Simulation summary

Calculations on HfTi2VN4 (P2/m) (on the lattice of HfTi2NbN4) with DFT-LDA yield a magnetization M of 0.05 μB/atom.
Calculations on FeLi4O6Os (C2, no. 5) with PBE+U yield a heat of formation of -1.98 eV/atom.
With DFT (PBE), we obtain for Heusler AgAuZn2 a volume of 16.1 Å^3/atom. In the lab, it shows a volume of 15.60 Å³/atom (diffraction).
Calculations on LaMn3Si2 (P6/mmm, no. 191) (ferromagnetic) with DFT-LDA yield a heat of formation of -0.32 eV/atom.
With DFT (PBE), we obtain for SnTe4Zn3 (P4/mmm, no. 123) (P = 4 GPa) a computed VBM–CBM gap of 0.00 eV.
Calculations on 6R-calcium digermanide (R-3m, no. 166) with DFT-LDA yield a bulk modulus B0 of 57 GPa.
Calculations on Br2Cl4Cs2Ti (Imm2, no. 44) with HSEsol yield a computed minimum direct band gap of 2.833 eV.
Calculations on NiV2 (Fm-3m) with PET-OMat-S (machine-learned potential) yield a volume of 14.5 Å^3/atom.
Calculations on rocksalt lead monosulfide (under uniaxial strain of +1.2% in the [001] direction) with revPBE (remark: doubtful: the differences between the cells may be largely numerical noise or rounding; without LO-TO splitting) yield a highest-frequency Γ mode without LO–TO splitting of 60 cm-1. When unstrained PbS (Fm-3m) is measured, the highest zone-centre phonon is 65 cm⁻¹ (at 300 K).
Calculations on AlGaO6Ti2 (R3, no. 146) ((0001) biaxial strain, ε = -1.5%) with DFT (PBEsol) yield a D(E) averaged from about 0.2 eV below to about 0.2 eV above EF of 0.497 states/eV per atom, an electron spin polarization in an energy window around EF of 99.78 %, a highest spin magnetic moment among all atomic sites of 0.884 μ_B, an energy relative to the unstrained structure of 5.450 meV atom⁻¹ and an average of the two in-plane principal stresses (tension taken as positive) of -5.719 GPa.
Calculations on β-trisilicon tetranitride (P6_3/m, no. 176) ((10-10) biaxial strain, ε = -1.6%) with MACE-MPA-0 (machine-learned potential) yield an energy relative to the unstrained structure of 8.310 meV atom⁻¹ and an average of the two in-plane principal stresses (tension taken as positive) of -8.044 GPa.
Calculations on Li6O4Zn (P4_2/nmc, no. 137) ((001) biaxial strain, ε = +0.5%) with DFT (PBE) yield a lattice constant a of 6.602 Å, a c-axis lattice parameter of 4.668 Å, a density of 2.792 g/cm3, a mean nearest-neighbour distance of 1.946 Å, a minimum first-shell coordination distance d_min of O of 1.916 Å and a maximum first-shell bond length around oxygen of 2.126 Å.
With DFT-LDA, we obtain for CoNiSnZn (P4mm, no. 99) ((001) biaxial strain, ε = +1.2%) a computed VBM–CBM gap of 0.00 eV.
Calculations on Cd3SnTe4 (R3m, no. 160) (at the lattice parameters of SnGe3Te4) with DFT (PBEsol) yield a mean nearest-neighbour distance of 3.024 Å and an average of the 6 shortest interatomic distances from the Cd site of 3.025 Å.
Calculations on PdSSe (P2_1/c, no. 14) ((001) biaxial strain, ε = +0.5%) with rev-vdW-DF2 yield a lattice constant a of 5.784 Å, a b of 7.433 Å, a c-axis lattice parameter of 5.673 Å, a density of 5.922 g/cm3, a mean nearest-neighbour distance of 2.303 Å and a minimum first-shell coordination distance d_min of Pd of 2.380 Å.
With SevenNet-0 (machine-learned potential), we obtain for B20 NiSi (P213) (+1.5% uniaxial strain along [110]) an energy relative to the unstrained structure of 0.568 meV atom⁻¹ and a tension-positive uniaxial stress of 1.029 GPa.
Calculations on KLiO6Ta2 (R3, no. 146) ((0001) biaxial strain, ε = -0.75%) with DFT (PBEsol) yield a lowest Γ-point phonon frequency excluding acoustic modes (imaginary reported as negative) of 59.62 cm-1, an average electronic part of the relative permittivity of 5.106, an orientationally averaged refractive index in the long-wavelength limit of 2.260 and a signed birefringence (nε − nω) of -0.014.
With DFT (PBEsol), we obtain for trigermanium tetranitride (Ge3N4) (P31c, no. 159) (under uniaxial strain of +1.2% in the [0001] direction) an average transverse strain of -0.297 %.
With DFT (PBE), we obtain for CdSSeZn (Pmm2, no. 25) (under uniaxial strain of -1.6% in the [001] direction) a computed VBM–CBM gap of 0.92 eV. In experiments on Cd0.5Zn0.5S0.5Se0.5 (wurtzite, P63mc), the band gap is 2.45 eV (film, 300 K, optical transmission).
With DFT-LDA, we obtain for tungsten(VI) sulfide (WS3) (P6/mmm, no. 191) (remark: doubtful: it includes the strain energy of another functional's geometry) a heat of formation of -0.15 eV/atom.
With PET-MAD-S 1.6 (machine-learned potential), we obtain for I6NaPb2Tl (P4/mmm, no. 123) a lowest Γ-point phonon frequency excluding acoustic modes (imaginary reported as negative) of -84.70 cm-1.
With WC, we obtain for PbSSeZn (Pmm2, no. 25) a conduction-band effective mass of 0.32 m_0.
Calculations on Cu2GaInO4 (P-3m1, no. 164) (biaxially strained by +2.4% in the (0001) plane, cell otherwise fixed) with MACE-MPA-0 (machine-learned potential) yield an energy relative to the unstrained structure of 11.53 meV atom⁻¹ and an average of the two in-plane principal stresses (tension taken as positive) of 5.582 GPa.
With SevenNet-0 (machine-learned potential), we obtain for CrMnO4 (Cmmm, no. 65) a lowest Γ-point phonon frequency excluding acoustic modes (imaginary reported as negative) of 76.48 cm-1.
Calculations on BiNa6Sb (P-6m2, no. 187) (under uniaxial strain of +2% in the [0001] direction) with PBE0 yield a computed minimum direct band gap of 1.126 eV.
Calculations on CePdGa6 (P4/mmm) (-3% biaxial strain in the (100) plane, other dimensions held) with DFT (r2SCAN) (remark: doubtful: the average over energy may be far from the value at the Fermi level itself, and can even change the other way) yield a D(E) averaged from about 0.2 eV below to about 0.2 eV above EF of 0.563 states/eV per atom.
With rSCAN, we obtain for CdP2Ru (R3m, no. 160) (remark: doubtful: the average over energy may be far from the value at the Fermi level itself, and can even change the other way) a D(E) averaged from about 0.2 eV below to about 0.2 eV above EF of 0.781 states/eV per atom.
Calculations on Lu2CoGe2 (C2/m) with DFT (PBE) yield a lattice constant a of 10.19 Å, a b of 4.141 Å, a c-axis lattice parameter of 9.989 Å and an interaxial angle β in the conventional cell of 117.3 degrees.
Calculations on ZnSnPSb (I212121) with r²SCAN+rVV10+SOC (remark: doubtful: the gap is so narrow that the bands may be crossed or inverted) yield a computed minimum direct band gap of 0.067 eV.
Calculations on zirconium orthogermanate (ZrGeO4) (P-4m2, no. 115) with HSEsol yield a computed minimum direct band gap of 2.320 eV.
Calculations on chalcopyrite CGSe (I-42d, no. 122) with SevenNet-0 (machine-learned potential) yield a volume of 22.6 Å^3/atom. Experiment gives it a volume of 21.76 Å³/atom (293 K, diffraction).
With DFT (PBE), we obtain for Ti4Fe6CoGe6 (Im-3m) a heat of formation of -0.41 eV/atom.